According to BEEF-vdW, the (112̄0) surface plane of hexagonal ScPtNiGa intermetallic (space group P6̄m2) (d_slab = 6.2 Å) has a work function of 4.33 eV. At the r²SCAN level, tetragonal cesium sodium iron chloride Cs₂NaFeCl₆ (space group I4/mmm) shows a lattice constant a of 7.328 Å and a lattice constant c of 10.36 Å. According to optB88-vdW, RuCo (space group P3m1) has a density of states within about 0.4 eV of the Fermi level of 1.201 states/eV per atom, a spin polarisation near the Fermi level of -8.41 % and a largest spin moment on one atom of 1.429 μB. At the r²SCAN level, cubic Ru₂GeSi (space group Fm3̄m) shows a formation energy of -0.41 eV per atom. According to rMS-RPBEl, rhombohedral tantalum niobium carbide Ta₅Nb₂C₇ (space group R3̄m) has a density of states within about 0.4 eV of the Fermi level of 0.316 states/eV per atom. At the HISS level, tetragonal indium aluminum antimonide In₂Al₃Sb₅(100) surface (space group I4̄m2) (d_slab = 6.7 Å) shows an electron affinity of 4.63 eV. According to HSE, a neutral vacancy on the N sublattice (3-fold site) in orthorhombic strontium magnesium tungsten nitride SrMg₂WN₄ (space group Pmn2₁) (simulation box of 32 atoms) has a net spin moment of the cell of 1 μB and a largest spin moment on one atom of 0.214 μB. At the LDA level, Sn replacing Al in tetragonal zinc aluminum telluride Zn₂AlTe₄ (space group P4̄2m) (1 of 4 replaced) shows a density of states within about 0.4 eV of the Fermi level of 0.530 states/eV per atom. According to HISS, Ti3Pd5 (space group P4/mmm) has a density of states within about 0.4 eV of the Fermi level of 0.446 states/eV per atom. At the BLYP level, orthorhombic tungsten molybdenum carbide WMoC(100) surface (space group Pca2₁) (d_slab = 12.1 Å) shows a density of states within about 0.2 eV of the Fermi level of 0.601 states/eV per atom. At the r²SCAN level, orthorhombic Sr₂Ba₂LiB₃N₆ (space group Fmmm) shows a hole mass (harmonic mean over directions) of 0.797 m_e. According to r2SCAN+rVV10, monoclinic lead tin telluride PbSnTe₂ (space group P2₁/m) has a lattice constant a of 6.422 Å, a lattice constant b of 4.539 Å, a lattice constant c of 9.088 Å, a density of 7.286 g/cm³, a mean distance to the nearest neighbour of 3.181 Å and a mean distance from Te to its 5 nearest neighbours of 3.204 Å. According to GGA-PBEsol, orthorhombic Hf₆CN₅(010) surface (space group Cmmm) (d_slab = 13.6 Å) has a density of states within about 0.2 eV of the Fermi level of 0.261 states/eV per atom. According to HSE, a (001) surface slab of iridium bismuth oxide IrBiO₄ (≈7-Å-thick layer with the outermost Bi substituted by As, indices in the ordered crystal's lattice basis) has a calculated band gap of 0.28 eV. At the TM level, K replacing Li in a sheet of lithium palladium iodide Li₂PdI₆ (1 of 8 replaced) shows an electron affinity of 5.32 eV. According to GGA-PBEsol, a neutral In-on-Ge antisite defect in trigonal strontium gold indium germanide Sr₃AuIn₃Ge₂ (space group P31m) (simulation box of 27 atoms) has a mean outward shift of the defect site's first shell of neighbours of 0.050 Å and a largest shift of a host atom of 0.067 Å. According to r2SCAN+D3(BJ), tetragonal cesium potassium sulfide CsKS (space group P4/nmm) has a mean electron effective mass of 0.32 electron masses. At the GGA-PBEsol level, tetragonal Ti₅Zn₂Al intermetallic (space group I4/mmm) shows a lowest optical phonon at the zone centre (negative if imaginary) of 149.4 cm⁻¹. At the TM level, a (100) surface slab of RhPt₅ intermetallic (approximately 10 Å thick) shows a density of states within about 0.2 eV of the Fermi level of 1.778 states/eV per atom. At the HSE level, Si replacing vanadium in alpha-V₂Cu₃O₈ (1 of 4 replaced) (remark: doubtful) shows a calculated widest gap near the Fermi level of 1.821 eV. When undoped V2Cu3O8 (P-1) is measured, the band gap is 2.18 eV (powder, diffuse reflectance). At the WC level, the (110) surface of Rh4PtAl5 (space group P4/mmm) (8.3 Å film) (remark: doubtful: it includes the strain energy of another functional's geometry) shows a surface energy of 2.01 J/m². At the r²SCAN level, orthorhombic GeCSi₆ (space group Cmm2) shows a mean distance from C to its 4 nearest neighbours of 2.039 Å. According to r²SCAN, Li replacing Na in triclinic NaBH₃ (space group P1̄) (1 of 12 replaced) has a substitution energy of 0.10 eV. At the rMS-RPBEl level, Co replacing Al in monoclinic Al₂Ag₂Se₃Te (space group C2) (doped with 12.5% cobalt) shows a net spin moment of the cell of 2 μB and a largest spin moment on one atom of 2.143 μB.